* Au₂CsP (010) [Cmcm, #63], 14.4 Å film: r²SCAN theoretical Eg^dir 1.264 eV
* CaIn₂S₂Te₂ [C2, #5]: DD-RSH-CAM theoretical E_gap 2.65 eV
* Al₄BaGa₂ (110) [Cmmm, #65], 8.6 Å film: r²SCAN theoretical E_gap 0.00 eV
* RbTl4AgO2S [P4/mmm]: PBEsol density of states within about 0.4 eV of the Fermi energy 0.149 states/eV per atom
* Cu₂Se₃Si (100) [Cmc2₁, #36], 5.7 Å film: HISS electron affinity χ 3.51 eV
* AuBr₂CuI₄Rb₂ [Fmmm, #69]: PBE0 (remark: doubtful: it includes the strain energy of another functional's geometry) alloy formation enthalpy from the I4/mmm parent compounds Rb₂CuAuI₆ and Rb₂CuAuBr₆ 7.145 meV/atom
* CaTiO3 [R-3]: r2SCAN+rVV10 V/N 12.0 Å3/atom [experimental value: CaTiO3 (Pnma): volume 11.18 Å³/atom (298 K, diffraction)]
* InSe₄Y₅ (001) [I4/m, #87], 8.7 Å film: HSE06 (remark: doubtful) theoretical E_gap 0.20 eV
* BaMg₅Pt₂ [Immm, #71]: HISS theoretical E_gap 0.00 eV
* ordered TaPd₉In₀.₅Ga₁.₅ [I4/mmm, #139]: r²SCAN density of states within about 0.4 eV of the Fermi energy 0.416 states/eV per atom, alloy formation enthalpy from the I4/mmm parent compounds TaPd₉Ga₂ and TaPd₉In₂ 4.114 meV/atom
* O₄SrW [C2/c, #15], point defect In_W, 1 in 4: r²SCAN theoretical widest gap in the density of states around EF 3.214 eV, theoretical electronic gap between occupied and empty levels 0.122 eV
* HfIrPdSc (110) [F-43m, #216], 9.2 Å film: HSE06 (remark: doubtful) density of states within about 0.2 eV of the Fermi energy 0.448 states/eV per atom
* trirutile O₆V₂W, point defect Se_V, 1 in 8: vdW-DF-cx density of states within about 0.4 eV of the Fermi energy 0.465 states/eV per atom, DOS spin polarization near EF 62.26 %, net μ_spin per cell 14.3 Bohr magnetons, maximum site-projected spin moment 1.817 Bohr magnetons
* Ba₂Cu₂Se₅Th (010) [C2/m, #12], 4.2 Å film: HSE06 average nearest-neighbor distance 2.565 Å, film thickness (nucleus to nucleus) 3.095 Å, closest atom–atom distance 2.349 Å
* CaO₄W [C2/c, #15], point defect Ta_Ca, 1 in 4: PBEsol (remark: doubtful: it relaxed to a cell whose proportions differ from the given one's by over 8%) net μ_spin per cell 0.914 Bohr magnetons, maximum site-projected spin moment 0.421 Bohr magnetons
* ordered CaMo₀.₅W₀.₅O₄ [P2/c, #13]: PET-OMat-S (machine-learned potential) V/N 13.5 Å3/atom
* ordered CdS₀.₅Te₀.₅ [R3m, #160], point defect Cuᵢ⁰, 48-atom cell: SOGGA theoretical electronic gap between occupied and empty levels 0.000 eV
* TiZn₆Zr₅ [Cmmm, #65], point defect V_Zn⁰ (next to 1 Ti, 6 Zn and 7 Zr), 36-atom cell: HSE06 density of states within about 0.4 eV of the Fermi energy 0.458 states/eV per atom
* Mg₂Pb₂S₅Sn [R3m, #160]: r²SCAN direction-averaged hole mass mh (harmonic mean) 0.314 m0
* Ir₉PtW₂ [P4/mmm, #123], point defect Ir_Pt⁰, 48-atom cell, from the pure elements: HSE06 (remark: doubtful: it includes the strain energy of another functional's geometry) formation enthalpy 0.42 eV
* WP2 [Cmc21], Li substituting for W, 12.5% Li: LDA density of states within about 0.4 eV of the Fermi energy 0.257 states/eV per atom
* Ga5AlP2As4 [Pmm2], neutral As-on-Ga antisite (site 4 of 5), 24-atom cell: r²SCAN average outward displacement of the defect's nearest neighbors 0.127 Å, largest displacement of a host atom 0.130 Å
* pyrite-type O₂Zn: GW (G0W0 from r2SCAN) theoretical widest gap in the density of states around EF 5.148 eV, theoretical electronic gap between occupied and empty levels 5.148 eV [experimental value: O2Zn (Pa-3): band gap 4.6 eV (nanostructure, optical absorption)]
* NbS₃SeW [Pm, #6], point defect V_W⁰, 36-atom cell, from the pure elements: r2SCAN+D3(BJ)+SOC (remark: doubtful: it includes the strain energy of another functional's geometry) formation enthalpy 5.48 eV